## SrPbCu$_4$O$_4$ (space group I-4m2)
r2SCAN results
effective mass of electrons: 0.70 m_e

## AlIn$_3$NPAs$_2$ (space group Amm2)
r2SCAN results
calculated band gap E$_g$: 0.0 eV

## TaNb$_3$AsP$_3$ (space group Cm)
HSE06 results
formation enthalpy: -1.1 eV/atom

## Mo3Ru (space group P4/mmm)
AM05 results
cell volume per atom: 15 Å³/atom

## InAl$_3$As$_4$ (space group P-43m), -1.6% uniaxial deformation along [001]
r2SCAN results
lowest ω$_{opt}$(Γ) (< 0 if imaginary): 74.97 cm⁻¹
mean phonon thermal conductivity κ$_{ph}$ at a temperature of 300 K: 31.10 W/(m K)
basal-plane (⊥ c) lattice thermal conductivity at T = 300 K: 31.51 W/(m K)
c-axis phonon thermal conductivity κ$_{ph}$ at T = 300 K: 30.27 W/(m K)
average lattice thermal conductivity of the isotopically pure crystal at 300 K: 31.18 W/(m K)

## MgZrMn$_4$ (space group F-43m)
PBEsol+SOC results
mean density of states in a window of roughly ±0.2 eV centred on E$_F$: 1.260 states/eV per atom

## Lu3MoO6 (space group R-3)
r2SCAN results
remark: doubtful: the run may have ended in a false, metastable or unconverged electronic or spin state
maximum local spin moment: 1.189 μB

## SrRuCuSi$_2$ (space group I-4m2)
HSE06 results
calculated band gap E$_g$: 0.0 eV

## Mg2LaZn2 (space group I4/mmm)
vdW-DF2 results
remark: doubtful: the differences between the cells may be largely numerical noise or rounding
lowest ω$_{opt}$(Γ) (< 0 if imaginary): 94.95 cm⁻¹

## Ba3SrNb2O9 (space group P-3m1)
r2SCAN+D3(BJ)-ATM results
cell volume per atom: 16 Å³/atom
experiment: Ba3SrNb2O9 (P63/mmc): volume = 16.33 Å³/atom (diffraction)

## In$_2$AlGaNAs$_3$ (space group Cm)
SevenNet-0+D3(BJ) (machine-learned potential) results
cell volume per atom: 22 Å³/atom

## MoGaO$_3$ (space group P2$_1$/m)
rVV10 results
remark: not the ground state
maximum local spin moment: 2.527 μB

## CsNbF$_6$ (space group R-3m)
SCAN+rVV10 results
formation enthalpy: -3.4 eV/atom

## antifluorite Mg$_2$Si, (110) biaxial strain, ε = -1.5%
rSCAN results
calculated smallest direct gap: 2.327 eV
experiment: unstrained Mg2Si (antifluorite, Fm-3m): smallest direct gap = 2.27 eV (E0 transition at k = 0, tentative assignment, electroreflectance)

## Ba2TiTaO6 (space group Fm-3m)
r2SCAN results
cell parameter a: 8.100 Å
calculated density: 7.493 g/cm³
⟨d$_{NN}$⟩: 2.189 Å

## RhAsSe (space group P2$_1$3), at the lattice parameters of RhAsTe
HSE06 results
calculated smallest direct gap: 1.785 eV